DFT results

Q: What does r2SCAN+SOC give for orthorhombic TaHfMo2P4 [Amm2, #38]?
A: The formation enthalpy is -0.89 eV/atom.

Q: What does GGA-PBEsol give for hexagonal Zr5C2N3 [P-6m2, #187]?
A: The electronic DOS in a window of about ±0.2 eV centered on the Fermi energy is 0.508 states/eV per atom.

Task: estimate the r²SCAN result for B1 ScS (uniaxial strain ε = -2.25% along [001]).
Answer: average volume per atom 17.3 Å^3/atom
Measurements on unstrained ScS (Fm-3m) find a volume of 17.23 Å³/atom (diffraction).

Q: What does PET-OMat-S (machine-learned potential) give for rhombohedral CdSnAsSb [R3m, #160] (uniaxial strain ε = +1.5% along [0001]) (remark: without LO-TO splitting)?
A: The highest optical phonon frequency at Γ is 205 cm-1.